compound & symmetry & experimental value & method & mean atomic volume [A^3/atom] \\
\hline
WC-type niobium mononitride & #187 & volume 10.44 Å³/atom (diffraction) & r2SCAN & 10.9 \\
rutile-type zirconium oxide & - & ZrO2 (P21/c): volume 11.70 Å³/atom (diffraction) & PBEsol & 12.7 \\
In2GaSe2S & Cm & - & MACE-MPA-0+D3(BJ) (machine-learned potential) & 27.5 \\
W$_{2}$MoO$_{9}$ & #65 & - & PBE & 15.3 \\
elemental silver (Ag) & - & volume 17.06 Å³/atom (diffraction) & PBEsol & 16.6 \\
tin (Sn) & #141 & Sn (I4/mmm): volume 29.51 Å³/atom (diffraction) & MACE-MPA-0 (machine-learned potential) & 35.8 \\
TiSnS$_{4}$ & #74 & - & PBEsol & 21.2 \\
HfMoSi & #62 & - & PBEsol & 16.2 \\
InGaAl4P6 & C222 & - & PET-OMAD-S (machine-learned potential) & 21.1 \\
LaLuO3 & P21/m & - & MACE-MPA-0 (machine-learned potential) & 14.6 \\
WGeSi & #12 & - & PBE & 14.6 \\
Na$_{6}$SbBi & #187 & - & PBE & 30.7 \\
cubic perovskite SrFeO3 & Pm-3m & - & PBE & 11.5 \\
WMoSe$_{4}$ & #51 & - & PBE+D3(BJ) & 19.8 \\
MgSnO2 & P21/m & - & PBEsol & 15.9 \\
Li$_{8}$Cd$_{4}$SnPd$_{3}$ & #221 & - & MACE-MPA-0 (machine-learned potential) & 16.4 \\
PtPdCo$_{2}$Si$_{2}$Ge$_{2}$ & #6 & - & MACE-MPA-0 (machine-learned potential) & 14.1 \\
NiAsSe & P213 & volume 16.66 Å³/atom (diffraction) & SevenNet-l3i5 (machine-learned potential) & 16.8 \\
ZrTiSnSiO8 & I-4m2 & - & PBE & 11.8 \\
Ag2MgZn3 & Cmcm & - & LDA & 14.8 \\
ZrTiN$_{2}$ & #187 & - & PBE & 10.9 \\
MnFePt$_{6}$ & #123 & - & PBE & 15.0 \\
SnPb2GeSi8 & Cm & - & MACE-MPA-0 (machine-learned potential) & 24.7 \\
hexagonal diamond Si & P63/mmc & Si (Fd-3m): volume 20.02 Å³/atom (298 K, diffraction) & PBEsol & 20.1 \\
Ge$_{2}$PBr & #31 & - & rev-vdW-DF2 & 23.4 \\
MgGeO$_{2}$ & #62 & - & r2SCAN & 13.4 \\
manganese bismuth (MnBi) & #194 & volume 24.50 Å³/atom (diffraction) & PBEsol & 21.7 \\
pyrite-type NiS2 & Pa-3 & volume 15.24 Å³/atom (135 K, diffraction) & PBEsol & 14.0 \\
Ga$_{3}$AlP$_{4}$ & #38 & - & r2SCAN & 20.3 \\
Ga$_{2}$AlNAs$_{2}$ & #119 & - & PBEsol & 18.4 \\
Ni$_{4}$GeSi$_{3}$ & #25 & - & WC & 11.8 \\
tetragonal thallium monosulfide & #140 & volume 25.76 Å³/atom (diffraction) & PBEsol & 25.3 \\